Simulation summary

When hexagonal LiAuAl [P-6m2, hexagonal] is calculated with DFT-r2SCAN, the ΔH_f is -0.42 eV atom⁻¹.
When rhombohedral BaGa [R-3m, rhombohedral] is calculated with r²SCAN+rVV10, the ΔH_f is -0.48 eV atom⁻¹.
We ran DFT-r2SCAN on rhombohedral Li5Ti3O8 [R-3m, rhombohedral] and found that its ΔH_f is -2.85 eV atom⁻¹.
We ran DFT-r2SCAN on orthorhombic LaTiO2N [I2_12_12_1, orthorhombic] and found that its ΔH_f is -3.00 eV atom⁻¹.
When tetragonal Cu15AuP16N32 [I-4, tetragonal] is calculated with DFT-r2SCAN, the ΔH_f is -0.23 eV atom⁻¹.
We ran r²SCANh on tetragonal TaBe8Sn7As16 [I-4, tetragonal] and found that its ΔH_f is -0.22 eV atom⁻¹.
When rhombohedral Tm2GeTe [R-3m, rhombohedral] is calculated with DFT-r2SCAN, the ΔH_f is -1.36 eV atom⁻¹.
When α-GeTe [R3m] is calculated with r²SCANh, the ΔH_f is -0.02 eV atom⁻¹. As measured, it has a formation enthalpy of -49.5 kJ/mol, or -0.2565 eV/atom (powder, 298 K).